First-principles data

Task: estimate the B3LYP result for chalcopyrite FeCuS2.
Answer: computed smallest direct gap 1.96 eV
Measurements on FeCuS2 (I-42d) find a smallest direct gap of 0.76 eV (film, spectroscopic ellipsometry).

Q: What does vdW-DF-cx give for rock-salt VO in Fm-3m (remark: in its own antiferromagnetic order)?
A: The magnetic moment per atom is 0.00 μ_B/atom.

Task: estimate the r2SCAN with independent particles and HSE06's gap, where absorption reaches 1 per μm result for IrSe2 in Pnma (on the r2SCAN structure) (remark: by direct transitions alone, 0.42 eV above the indirect gap).
Answer: computed opt. band gap 1.11 eV
In experiments on IrSe2 (Pnma), the optical gap is 1.0 eV (300 K, direct, approximate).

Q: What does GGA-PBEsol give for ZnEuGeS4 in Fddd (remark: in its own antiferromagnetic order)?
A: The magnetic moment per atom is 0.00 μ_B/atom.

Q: What does CAM-B3LYP give for stephanite (Ag5SbS4) (geometry optimized with r2SCAN)?
A: The computed smallest direct gap is 4.22 eV.
When it is measured, the band gap is 1.62 eV (stephanite, powder, diffuse reflectance spectroscopy).

Q: What does r2SCANh give for Ba4Ge3S9Cl2 in P63 (lattice parameters and atomic positions from r2SCAN+rVV10)?
A: The computed bandgap is 3.73 eV.
In the lab, it shows a band gap of 2.91 eV (hexagonal).

Task: estimate the revPBE result for C14 Cr2Ti.
Answer: bulk modulus B 190 GPa
As measured, it has a bulk modulus of 159 GPa (C14).

Task: estimate the DFT-LDA result for Na2Ti6O13 in C2/m.
Answer: heat of formation -3.21 eV atom⁻¹
Measurements on it find a formation enthalpy of -6320 kJ/mol (powder, 298.15 K, hydrofluoric acid solution calorimetry).

Task: estimate the rev-vdW-DF2 result for Na2WO4 in Fd-3m.
Answer: cell volume per atom 13.6 Å3/atom
Experimentally, it has a volume of 13.59 Å³/atom (298 K, diffraction).

Task: estimate the r2SCAN+U, at 300 K with vibrations result for ilmenite (TiFeO3).
Answer: cell volume per atom 10.7 Å3/atom
When TiFeO3 (R-3) is measured, the volume is 10.53 Å³/atom (diffraction).

Task: estimate the r2SCAN+rVV10 with independent particles and HSE06's gap, where absorption reaches 1 per μm result for rock-salt NaBr in Fm-3m (on the r2SCAN+rVV10 structure).
Answer: computed opt. band gap 5.51 eV
In the lab, it shows a band gap of 7.5 eV (NaCl structure, approximate value).

Task: estimate the PBE+D3 result for half-Heusler CoHfSb.
Answer: cell volume per atom 18.1 Å3/atom